Computed values

crystal	symmetry	method	V/N [Å³ per atom]	expt.
CrS	P4/nmm	r2SCAN meta-GGA	48.0	CrS (P63/mmc): volume 14.81 Å³/atom (diffraction)
chromous orthosilicate	C2/c	r²SCAN+U	11.3	Cr2SiO4 (Fddd): volume 10.89 Å³/atom (diffraction)
Os<sub>3</sub>Ir<sub>2</sub>Be<sub>3</sub>B	Amm2	r2SCAN meta-GGA	11.1	-
dicalcium stannate	Pbam	r2SCAN meta-GGA	13.0	volume 13.02 Å³/atom (diffraction)
SrTaCrB6	Imm2	r2SCAN meta-GGA	10.6	-
Mn3FeCo4P4	Pm	DFT (PBE)	11.2	-
Cs2SnI6	Fm-3m	r2SCAN meta-GGA	46.1	volume 43.67 Å³/atom (293 K, diffraction)
CuInGaO<sub>4</sub>	P2/m	r2SCAN meta-GGA	11.5	-
strontium tin oxide	Imma	r²SCANh	13.1	SrSnO3 (Pnma): volume 13.13 Å³/atom (diffraction)
KCrSe<sub>2</sub>	R-3m	DFT (PBE)	23.9	-
LaScN₂	P6₃/mmc, hexagonal	HSE06 hybrid DFT	14.2	-
Rb3Mo2Br9	R3m	r²SCAN+rVV10	30.9	Rb3Mo2Br9 (P63/mmc): volume 31.38 Å³/atom (diffraction)
Cu2ScO4	P42/mmc	r2SCAN meta-GGA	10.8	-
Li<sub>5</sub>GaSe<sub>4</sub>	P-42m	HSEsol	20.5	-
NiMnO<sub>2</sub>(OH)<sub>2</sub>	C2/m	r²SCAN+rVV10	8.5	-
trirutile-type LiMgFeF<sub>6</sub>	P4<sub>2</sub>nm	DFT (PBE)	11.4	-
thallous chloride	Cmcm	r2SCAN meta-GGA	30.7	TlCl (Pm-3m): volume 29.68 Å³/atom (diffraction)
UCoGe	Pnma	r2SCAN meta-GGA	17.6	-
arsenic(III) telluride	P1	rev-vdW-DF2	29.3	As2Te3 (C2/m): volume 28.45 Å³/atom (diffraction)
BiAsO4	I41/a	HSE06 hybrid DFT	12.6	volume 12.58 Å³/atom (diffraction)
ThRe₃C₂	P6/mmm, hexagonal	r2SCAN meta-GGA	13.5	-
K2CuTaSe4	P-42m	HSE06 hybrid DFT	47.0	K2CuTaSe4 (Fddd): volume 28.92 Å³/atom (293 K, diffraction)
AgCu<sub>3</sub>SiS<sub>4</sub>	P-43m	DFT (PBE)	17.8	-
RbPbO<sub>2</sub>	R-3m	r2SCAN meta-GGA	18.2	-
NaMnTe<sub>2</sub>	P-3m1	r2SCAN meta-GGA	27.1	-
SiCCl<sub>3</sub>F<sub>3</sub>	C2/m	r²SCAN+D4	20.8	volume 21.24 Å³/atom (diffraction)
tetragonal Rb<sub>2</sub>KInF<sub>6</sub>	-	DFT (PBE)	19.8	volume 18.76 Å³/atom (270 K, diffraction)
Cu4Ni5O9	C2/m	r2SCAN meta-GGA	9.4	-
KPt<sub>2</sub>P	P4/nmm	r2SCAN meta-GGA	22.9	-
Fe<sub>3</sub>Si<sub>4</sub>As<sub>3</sub>	R-3m	r2SCAN meta-GGA	13.4	-
EuZn<sub>2</sub>Ge<sub>2</sub>	I4/mmm	r2SCAN meta-GGA	19.5	-
tripotassium hexafluorocuprate	Fm-3m	r2SCAN meta-GGA	16.2	-